Compound, Symmetry, System, experimental value, Method, Remark, Result
tantalum molybdenum sulfide TaMo₃S₈, "P6̄m2, no. 187", -, -, LDA, -, average DOS within approximately ±0.4 eV of the Fermi level 0.177 states/eV per atom
As₃CsO₆Zn, "R3, no. 146", -, -, r²SCAN+D3(BJ), -, m_e* 0.91 mₑ
Sr2ZrTiO6, Amm2, at 4 GPa, -, rigid-ion Morse (force field), doubtful, atomic volume 13.0 Å^3/atom
scandium bismuth aluminum oxide Sc₂BiAlO₆, "R3, no. 146", -, -, MACE-MPA-0+D3(BJ) (machine-learned potential), -, minimum optical phonon frequency ω_min at the Γ point (imaginary modes negative) 110.6 1/cm
ordered Sn₀.₅Ge₀.₅Se₀.₇₅Te₀.₂₅, "Pm, no. 6", -, -, GLLB-SC, -, directionally averaged hole effective mass (harmonic mean) 0.278 mₑ
MoSeTe, P63mc, +1.5% biaxial strain in the (0001) plane, -, rev-vdW-DF2, -, total energy per atom referenced to zero strain 5.270 meV atom⁻¹; ⟨σ_∥⟩ (tension positive) 2.503 GPa
CdHg3S3Se, Amm2, -, -, PBE, -, formation energy per atom -0.28 eV atom⁻¹
B2 ScPt, Pm-3m, -, -, PBE, doubtful, average DOS within approximately ±0.2 eV of the Fermi level 0.571 states/eV per atom; mean Fermi velocity ⟨v_F⟩ 7.763 10⁵ m/s
L10 NiPt, "P4/mmm, no. 123", spins alternating (100) planes, -, LDA, doubtful: it includes the strain energy of another functional's geometry, relative energy E_rel (FM-initialized state taken as zero) -7.85 meV per Ni atom
anti-ReO3 Cu₃N, -, -2.4% uniaxial strain along [001], "unstrained Cu3N (cubic, Pm-3m): density = 6.12 g/cm³ (calculated (X-ray) density)", PBEsol, -, D_calc 6.360 g/cm3; average nearest-neighbor distance 1.874 Å; shortest N nearest-neighbour distance 1.847 Å; longest N bond length in the first coordination shell 1.901 Å; strain averaged over the two transverse directions 0.445 %
chromium niobium nitride Cr₂NbN₃, "Immm, no. 71", -, -, vdW-DF-cx, -, average DOS within approximately ±0.2 eV of the Fermi level 0.330 states/eV per atom; spin polarization P close to the Fermi level -17.30 %; largest single-site spin moment (m_max) 2.334 Bohr magnetons
In3P2As, P3m1, -0.75% biaxial strain in the (0001) plane, -, GFN1-xTB (tight binding), -, total energy per atom referenced to zero strain 1.007 meV atom⁻¹; ⟨σ_∥⟩ (tension positive) -0.803 GPa
PdPtMn₂ intermetallic, "F4̄3m, no. 216", -, "PdPtMn2 (L1_0 (CuAu-I type), Pt/Pd disordered, P4/mmm): ordered moment = 4.093 μB (for Mn, 296 K, neutron powder diffraction)", WC, not the ground state, average DOS within approximately ±0.2 eV of the Fermi level 0.988 states/eV per atom; mean Fermi velocity ⟨v_F⟩ 3.243 10⁵ m/s; spin polarization P close to the Fermi level -26.15 %; largest single-site spin moment (m_max) 3.790 Bohr magnetons
aluminum antimonide AlSb, "F4̄3m, no. 216", -, volume = 28.86 Å³/atom (diffraction), PBE+D3(BJ), -, atomic volume 29.3 Å^3/atom
CuZn intermetallic, "R3̄m, no. 166", +0.75% biaxial strain in the (0001) plane, -, r2SCAN, -, average DOS within approximately ±0.2 eV of the Fermi level 0.262 states/eV per atom
palladium platinum germanide PdPtGe₂, "P4mm, no. 99", started as Pmm2, -, MACE-MPA-0 (machine-learned potential), -, total energy with respect to the P4mm structure 0.00 meV atom⁻¹
O₆Si₂Ti, "C2, no. 5", "+1% biaxial strain in the (100) plane, other dimensions held", -, r2SCAN, -, directionally averaged hole effective mass (harmonic mean) 2.640 mₑ
Ba2LaTaO6, Fm-3m, -, -, HSE06, -, calculated minimum direct band gap 4.988 eV
purple plague (Al₂Au), "Fm3̄m, no. 225", at 3 GPa, -, PBE, -, average DOS within approximately ±0.2 eV of the Fermi level 0.301 states/eV per atom; mean Fermi velocity ⟨v_F⟩ 11.00 10⁵ m/s
Be3In, P-6m2, on the lattice of Be3Al, -, r2SCAN, doubtful: it relaxed to a cell whose proportions differ from the given one's by over 8%, average DOS within approximately ±0.2 eV of the Fermi level 0.387 states/eV per atom; mean Fermi velocity ⟨v_F⟩ 7.297 10⁵ m/s
BInNP, "P6̄m2, no. 187", on the lattice of GaBNP, -, rev-vdW-DF2, -, average DOS within approximately ±0.2 eV of the Fermi level 0.353 states/eV per atom
scheelite-type AsO₄Sm, -, -, -, PBEsol, -, calculated band gap E_g 0.00 eV
Nb₃Mo₃CuAl intermetallic, "R3, no. 146", +3.6% shear strain between [11-20] and [0001], -, PBEsol, -, average nearest-neighbor distance 2.549 Å; shortest Mo nearest-neighbour distance 2.454 Å; longest Mo bond length in the first coordination shell 3.157 Å
Mg4GeSiO8, P3m1, +0.8% uniaxial strain along [0001], -, WC, -, m_e* 0.41 mₑ
NbSSe, -, isolated sheet, -, LDA, -, average DOS within approximately ±0.2 eV of the Fermi level 0.931 states/eV per atom
lead chloride PbCl₂, -, isolated sheet, -, PBEsol, -, conduction band minimum below the vacuum level 4.27 eV
NiCdIn₈ intermetallic, "C222, no. 21", -, -, SevenNet-l3i5 (machine-learned potential), -, formation energy per atom -0.06 eV atom⁻¹
ordered Hf₀.₅Zr₀.₅Se₂, -, isolated sheet, -, r2SCAN, doubtful: it includes the strain energy of another functional's geometry, formation energy per atom -1.55 eV atom⁻¹
ordered Hf₀.₇₅Zr₀.₂₅O₂, "P4̄m2, no. 115", +2.4% biaxial strain in the (001) plane, -, RPBE, -, calculated minimum direct band gap 3.996 eV
zinc-blende AlP, -, -, band gap = 2.43 eV, HSE06@PBE, -, calculated band gap E_g 2.36 eV
As₂Ga₂InSb, "P3m1, no. 156", -, -, HSE03, -, calculated band gap E_g 0.00 eV
Fe₂SbTe, "P6̄m2, no. 187", -, -, PBEsol, -, net magnetization 0.58 Bohr magnetons per atom